When Ag2CdSe4Si (Pmn2_1) is calculated with r2SCAN meta-GGA, the reciprocal of the direction-averaged inverse hole effective mass is 0.751 m0 and the frequency of the highest optical mode at Γ in the computed cell is 421.4 1/cm. We ran RPA@r2SCAN on InNbO4 (Cmmm) and found that its E_form is -2.38 eV atom⁻¹. When Ni2Si2Zn (I4/mmm) is calculated with HISS, the D(E) averaged from about 0.2 eV below to about 0.2 eV above E_F is 0.312 states/eV per atom. We ran N12 on ordered LiBa0.5Sr0.5As (P-3m1) and found that its single-crystal elastic constant C13 is 23.79 GPa, its single-crystal elastic constant C33 is 52.86 GPa, its single-crystal elastic constant C44 is 32.66 GPa, its ν (Hill average) is 0.194, its isotropic aggregate V_P is 4.203 km/s and its polycrystalline transverse sound velocity is 2.589 km/s. When GaSc2Zn (P4/mmm) is calculated with SG4, the E_form is -0.54 eV atom⁻¹. We ran r2SCAN+D4+SOC on delafossite CuInO2 (R-3m) (+3.6% shear strain between [0001] and [1-100]) and found that its calculated minimum direct band gap is 1.173 eV. When MgAu2ZnSn (P3m1) (on the lattice of MgAu2ZnAl) is calculated with DFT (PBEsol), the D(E) averaged from about 0.2 eV below to about 0.2 eV above E_F is 0.168 states/eV per atom. When AlBr4Cu (I-4) is calculated with DFT-LDA, the average electron effective mass is 0.29 m0. We ran r2SCAN meta-GGA on MgCu2-type BaPt2 and found that its λ is 0.338 and its electronic MFP λ_e (T = 300 K) is 9.364 nm. When AlGaMg3Se6 (R3m) (uniaxially strained by -1.5% along [1-100]) is calculated with r2SCAN+D3(BJ), the cell parameter a is 3.939 angstrom, the lattice parameter c is 58.17 angstrom, the ρ is 4.058 g cm⁻³, the mean nearest-neighbour (NN) spacing is 2.498 angstrom, the distance from aluminum to the closest atom in its first coordination shell is 2.584 angstrom and the first-shell Al bond distance (max.) is 2.680 angstrom. We ran HSE06+D3(BJ) on HfPt3S6Se2 (P3m1) and found that its average electron effective mass is 0.58 m0. We ran MS1 on Au2Cu2SbSn (I4mm) and found that its E_form is -0.13 eV atom⁻¹. When ScTe3Tl (Cmc2_1) is calculated with r2SCAN+D3(BJ), the V/N is 33.3 Å³/atom. We ran DD-RSH-CAM on Al4AsGa2P5 (P3m1) and found that its calculated E_g is 2.19 eV. When Ba5Ta4O15 (P-3m1) is measured, the band gap is 4.5 eV (powder, diffuse reflectance). We ran DFT (PBEsol) on Ba5Ta4O15 (P-3m1) and found that its calculated E_g is 3.09 eV. When B20 PtAl (P213) (+3.6% uniaxial strain along [111], other dimensions held) is calculated with MACE-MPA-0 (machine-learned potential), the elastic strain energy is 14.07 meV atom⁻¹ and the stress along the uniaxial loading direction (positive for tension) is 7.992 GPa. We ran r2SCAN meta-GGA on CaBi2HfO6 (R3) (-1.2% biaxial strain in the (0001) plane) and found that its lowest optical phonon frequency at Γ (imaginary shown as negative) is 71.62 1/cm. We ran PET-MAD-S 1.6 (machine-learned potential) on CaCdF4 (Pmmn) (2/2 superlattice) and found that its E_form is -3.40 eV atom⁻¹. We ran r2SCAN0 on RbFeS2 (C2/c) and found that its calculated E_g is 3.65 eV. When Au2F8Mg (C2/m) (under biaxial strain of -3% in the (001) plane) is calculated with PBE0, the calculated minimum direct band gap is 4.643 eV. When CaF2 (Pnnm) is calculated with DFT (PBEsol), the lowest optical phonon frequency at Γ (imaginary shown as negative) is 51.12 1/cm. When C6CrSi4Ti (Pmm2) is calculated with HSE06 hybrid DFT, the E_form is -0.06 eV atom⁻¹. We ran HSE06 hybrid DFT on As2Sn2Te5 (Cm) (using the Sn2Sb2Te5 cell parameters) and found that its calculated E_g is 0.00 eV. When CrF6Hg (R-3) is calculated with DFT (PBEsol), the net magnetic moment μ is 0.25 Bohr magnetons per atom.